When tetragonal MnBaO2S in P4/mmm, tetragonal is calculated with CHGNet 0.3.0 (machine-learned potential), the average volume per atom is 16.2 Å³/atom.
When B20 CoSi in P2_13, cubic ((001)-plane biaxial strain: -3%) is calculated with PBEsol, the lowest ω_opt(Γ) (< 0 if imaginary) is 204.3 cm-1.
We ran MACE-MPA-0 (machine-learned potential) on tetragonal ordered Ge0.75Sn0.25 in P-4m2, tetragonal ((100)-plane biaxial strain: +2%) and found that its average volume per atom is 26.7 Å³/atom.
We ran PBE on cubic gold cobalt indium sulfide AuCo4InS8 in F-43m, cubic (under 4 GPa pressure) and found that its average volume per atom is 16.3 Å³/atom.
We ran PBEsol on simple cubic As and found that its mean Fermi speed is 16.41 10⁵ m/s.
We ran PBEsol on TiW2NbO8 in P2/m (+3% biaxial strain in the (010) plane) and found that its average volume per atom is 11.5 Å³/atom.
When rutile MgF2 in P42/mnm is calculated with PBE, the lowest ω_opt(Γ) (< 0 if imaginary) is 91.33 cm-1 and the mean electronic dielectric constant ε∞ is 1.971. In the lab, MgF2 (P42/mnm) shows an electronic permittivity of 1.91 (rutile).
We ran PBEsol on cubic perovskite NbSrO3 in Pm-3m, cubic (+0.8% [111] uniaxial strain) and found that its unit-cell edge length a is 4.022 Å, its crystal density is 5.835 g/cm3, its avg. NN distance rNN is 2.175 Å, its shortest O–neighbor distance in the first coordination shell is 2.011 Å, its maximum first-shell O–neighbour separation r_max is 2.011 Å and its average transverse strain is -0.283 %. Experimentally, unstrained NbSrO3 (cubic perovskite, Pm-3m) has a = 4.023 Å.
When tetragonal chromium rhenium oxide CrRe2O9 in P4/mmm, tetragonal (using the WRe2O9 cell parameters) is calculated with PBE (remark: doubtful), the average DOS within approximately ±0.4 eV of the Fermi level is 0.248 states/eV per atom.
We ran PBE on hexagonal YAlO3 in P63/mmc (-0.8% uniaxial strain along [1-100]) and found that its calculated bandgap energy is 3.75 eV.
When tetragonal SnSi2Ge3 in I-4m2, tetragonal ((001)-plane biaxial strain: -1.5%) is calculated with PBEsol, the strain energy Es is 4.404 meV/atom and the average in-plane stress (tensile positive) is -1.974 GPa.
We ran PET-OMat-S (machine-learned potential) on hexagonal tantalum ruthenium nitride TaRuN2 in P6_3/mmc, hexagonal (remark: without LO-TO splitting) and found that its highest phonon wavenumber at q = 0 (without LO–TO splitting) is 651 cm-1.
We ran HSE06@PBE on Tl2As2SnS6 in P-3 (+2.4% biaxial strain in the (0001) plane, other dimensions held) and found that its calculated direct gap Eg,dir is 1.463 eV. Experiment gives unstrained Tl2As2SnS6 (P-3) an optical gap of 1.68 eV (at an unstated temperature, by diffuse reflectance).
When monoclinic potassium nickel iron oxide K4NiFe2O6 in C2/m, monoclinic is calculated with PBE+U, the formation energy is -1.55 eV per atom.
We ran PBE on a 2D form of MoWTe2S2 (in-plane εxx = εyy = +2.4%) and found that its avg. NN distance rNN is 2.559 Å, its thickness t measured between outermost atomic centres is 3.418 Å, its shortest S–neighbor distance in the first coordination shell is 2.385 Å and its maximum first-shell S–neighbour separation r_max is 2.426 Å.
We ran PET-OMat-S (machine-learned potential) on monoclinic GeSb2S2Te2 in Cm, monoclinic and found that its average volume per atom is 30.9 Å³/atom.